compound & space group & functional & remark & volume per atom [Å³ per atom] & measured \\
\hline
Zn$_{3}$Cd$_{2}$HgS$_{6}$ & P1, #1 & DFT-r2SCAN & - & 22.4 & - \\
Cr$_{2}$MoO$_{9}$ & Cmmm, #65 & DFT-PBEsol & - & 13.3 & - \\
chalcopyrite CuAlSe2 & I-42d & PET-MAD-S 1.6+D3(BJ) (machine-learned potential) & - & 21.3 & volume 21.54 Å³/atom (diffraction) \\
SrTiO$_{3}$ & P4mm, #99 & PBEsol+U & doubtful & 12.0 & SrTiO3 (Pm-3m): volume 11.91 Å³/atom (diffraction) \\
Sc$_{2}$AlB$_{5}$N$_{8}$ & Cm, #8 & DFT-PBEsol & - & 8.8 & - \\
Co$_{3}$Ni$_{2}$ & C2/m, #12 & PET-OMat-S (machine-learned potential) & - & 10.8 & - \\
hexagonal La2O3 & P-3m1 & DFT-PBEsol & - & 16.0 & La2O3 (Ia-3): volume 18.62 Å³/atom (diffraction) \\
InAlSb$_{2}$ & R3m, #160 & MACE-MPA-0 (machine-learned potential) & - & 32.9 & - \\